Computed values

boron nitride (space group Fmm2), +1.5% biaxial strain in (010), no Poisson relaxation; LDA; lowest zone-centre optic mode frequency (negative when imaginary): 761.3 cm⁻¹
rock-salt thallous bromide; GGA-PBEsol; static εr: 18; vs measured: TlBr (BCC, Pm-3m): static permittivity 29.8 (300 K)
PbSi4C3Ge2 (space group R3m), P = 6 GPa; r2SCAN+rVV10; lattice parameter a: 3.111 Å; unit cell dimension c: 51.27 Å; density: 5.805 g cm⁻³; average distance from each atom to its closest neighbor: 2.066 Å
TaBiPb2O6 (space group P4/mmm), using the Ba2BiTaO6 cell parameters; GGA-PBE; calculated band gap: 0.0 eV
HfZrO4 (space group P-4m2), +1% biaxial strain in the (001) plane; rev-vdW-DF2; calculated band gap: 4.1 eV
GeSi2 (space group P3m1), ε_[0001] = -2%, uniaxial; GW (G₀W₀@PBE); calculated direct gap Eg,dir: 1.407 eV
MoTaN2 (space group P-6m2); GGA-PBE; density: 11.94 g cm⁻³; average distance from each atom to its closest neighbor: 2.214 Å; lattice parameter a: 2.920 Å; unit cell dimension c: 5.743 Å; average nearest-neighbor distance at the 6-coordinate Mo site: 2.213 Å
InAuCoZr2 (space group Cmmm); AM05; calculated band gap: 0.0 eV
SiC3 (space group Imm2), ε_[100] = +3%, uniaxial; GFN1-xTB (tight binding); calculated band gap: 1.2 eV
ordered Ga1.5Al0.5O3 (space group Cm), -1.5% isotropic strain within the (001) plane; GGA-PBEsol; E_strained − E_unstrained: 5.261 meV atom⁻¹; ⟨σ∥⟩ (tension positive): -4.799 GPa
GaPO4 (space group I-4); GGA-PBE; Voigt–Reuss–Hill shear modulus: 19.80 GPa; VRH Young's modulus: 47.54 GPa; elastic constant C11: 58.72 GPa; elastic constant C12: -7.72 GPa; elastic constant C13: 22.61 GPa
In2NAs (space group P3m1), +1.5% biaxial strain in the (0001) plane; GGA-PBE; atomic volume: 23 Å^3/atom
Ta3Zr2N5 (space group R-3m); GGA-PBE (remark: doubtful); density of states N(E) averaged over approximately EF ± 0.2 eV: 0.429 states/eV per atom
Zn8S7Se (space group P3m1); GGA-PBE; lattice parameter a: 3.871 Å; unit cell dimension c: 25.32 Å; density: 4.177 g cm⁻³; average distance from each atom to its closest neighbor: 2.362 Å; min. Zn–1NN distance: 2.347 Å; longest center-to-vertex distance in the Zn coordination polyhedron: 2.473 Å
ordered In0.5Ga0.5N (space group P3m1); GW (G₀W₀@PBE); calculated direct gap Eg,dir: 0.757 eV; vs measured: In0.5Ga0.5N (alloy, wurtzite, P63mc): band gap 1.75 eV (film, 295 K, optical absorption)
titanium orthosilicate (space group I-4); rigid-ion Morse (force field); compression modulus: 109 GPa
ordered Mg0.625Cd0.375S (space group Cmm2); GGA-PBEsol; density: 3.180 g cm⁻³; average distance from each atom to its closest neighbor: 2.459 Å; lattice parameter a: 8.096 Å; b: 8.097 Å; unit cell dimension c: 11.39 Å
ordered Ge0.25Si0.75O2 (space group C2), ε_[100] = -1.6%, uniaxial; rigid-ion Morse (force field); atomic volume: 14 Å^3/atom
Sr2SnS4 (space group Ama2), +2.4% biaxial strain in the (010) plane, other dimensions held; GGA-PBEsol; hole conductivity effective mass (directional harmonic mean): 0.827 mₑ; E_strained − E_unstrained: 8.367 meV atom⁻¹; ⟨σ∥⟩ (tension positive): 2.085 GPa
HgSbO2 (space group R-3m); GGA-PBEsol (remark: doubtful: it relaxed to a cell whose proportions differ from the given one's by over 8%); lowest zone-centre optic mode frequency (negative when imaginary): 10.74 cm⁻¹
sodium metaniobate (space group R3m), +2.4% isotropic strain within the (11-20) plane; GGA-PBE; E_strained − E_unstrained: 8.742 meV atom⁻¹; ⟨σ∥⟩ (tension positive): 4.480 GPa
NiNa5SO2 (space group P4/mmm); GGA-PBEsol; spin polarization near the Fermi level: -100 %; maximum atom-resolved spin moment: 0.778 μB
ordered Ge0.5Si0.5O2 (space group F-43m); rigid-ion Morse (force field); Voigt–Reuss–Hill shear modulus: 41.05 GPa; VRH Young's modulus: 110.9 GPa; elastic constant C11: 152.5 GPa; elastic constant C12: 108.9 GPa; elastic constant C44: 62.67 GPa; ν (Hill average): 0.350
AuYNa2Br6 (space group Fm-3m), using the Na2YAuCl6 cell parameters; GGA-PBE; average distance from each atom to its closest neighbor: 2.883 Å; average nearest-neighbor distance at the 2-coordinate Br site: 2.663 Å
Al3As2Sb (space group Imm2), +1% isotropic strain within the (001) plane; SevenNet-l3i5 (machine-learned potential); atomic volume: 26 Å^3/atom
MgCd2ZnO4 (space group Pm), +1.2% biaxial strain in the (001) plane; GGA-PBEsol; atomic volume: 14 Å^3/atom
W2MoS3Se3 (space group Cm), -0.75% biaxial strain in the (001) plane; HSE06@PBE; calculated band gap: 1.3 eV
ordered Hf0.8Zr0.2C (space group I4/mmm), +0.75% isotropic strain within the (001) plane; GGA-PBE; density of states N(E) averaged over approximately EF ± 0.2 eV: 0.135 states/eV per atom; E_strained − E_unstrained: 2.384 meV atom⁻¹; ⟨σ∥⟩ (tension positive): 4.067 GPa
Zn2SnGeO6 (space group R3); PET-OMAD-S (machine-learned potential) (remark: without LO-TO splitting); maximum zone-center phonon frequency (no LO-TO splitting): 689 cm⁻¹
Ti2ZrPb3O9 (space group Cmmm); GGA-PBEsol; formation energy from the elements: -2.4 eV atom⁻¹
hexagonal diplatinum silicide, +1.2% isotropic strain within the (0001) plane; GGA-PBEsol; density of states N(E) averaged over approximately EF ± 0.2 eV: 0.193 states/eV per atom; E_strained − E_unstrained: 1.877 meV atom⁻¹; ⟨σ∥⟩ (tension positive): 2.101 GPa
lutetium orthotantalate (space group Cmmm); GGA-PBEsol; atomic volume: 13 Å^3/atom; vs measured: LuTaO4 (P2/c): volume 11.92 Å³/atom (diffraction)